Computed values

[r2SCAN] Pt3Al in Pm-3m: volume = 14.7 Å³/atom
[r2SCAN] Ta2Mo2C3 in R-3m: net magnetic moment = 0.00 μB/atom
[r2SCAN] NaNb2O4(AsO4) in P2_1/c: formation energy = -2.40 eV/atom
[r2SCAN] FeB4 in Pnnm: volume = 7.1 Å³/atom; vs lab value: volume 7.28 Å³/atom (diffraction)
[r2SCAN] Au2Cd3 in P-3m1: net magnetic moment = 0.00 μB/atom
[r2SCAN] Cu2CdSiSe2S2 in C2: bulk modulus = 74 GPa
[r2SCAN] Y3Ge5 in Fdd2, dilute P solute: heat of solution of P = -0.61 eV, heat of solution of P at saturation = 1.08 eV, change of volume by one atom of P = -2.5 Å³, excess of the heat at saturation over that from the element = 1.69 eV
[r2SCAN] Ba3Sc2Cr2As2O5 in I4/mmm: density = 5.52 g/cm³, energy above competing phases = -15 meV/atom, cohesive energy = 5.42 eV/atom, states at Fermi level = 0.32 per eV per atom
[r2SCAN] calcio-olivine (dicalcium silicate): static dielectric constant = 7.6
[r2SCAN] Fe4Al3 in I4/mmm: root-mean-square Fermi velocity = 3.64 10⁵ m/s, plasma frequency along a = 3.41 eV, plasma frequency along b = 3.41 eV, plasma frequency along c = 2.21 eV
[r2SCANh] Mg8Hg3CdS12 in P1: formation energy = -1.25 eV/atom
[r2SCAN] α-tungsten monoboride, dilute solid solution of iridium: heat of solution of Ir = 1.18 eV, heat of solution of Ir at saturation = 1.59 eV, change of volume by one atom of Ir = 0.3 Å³
[r2SCAN] GaTaO4 in Pnc2: formation energy = -2.66 eV/atom
[the study of adsorption in HSE06+D4 (starting from r2SCAN's structures)] Pd4Se in P-42_1c, (112) surface plane (remark: on one of two sides that nearly tie): adsorption energy of OH by HSE06+D4 = 0.25 eV, adsorption energy of O less that of OH by HSE06+D4 = 1.39 eV
[r2SCAN] Hf27Zr26RuN54 in P-1: density = 10.48 g/cm³, energy above competing phases = 70 meV/atom, cohesive energy = 7.29 eV/atom, states at Fermi level = 0.30 per eV per atom
[HSE06] Gd7MnSc8O16 in R-3m: calculated band gap = 0.00 eV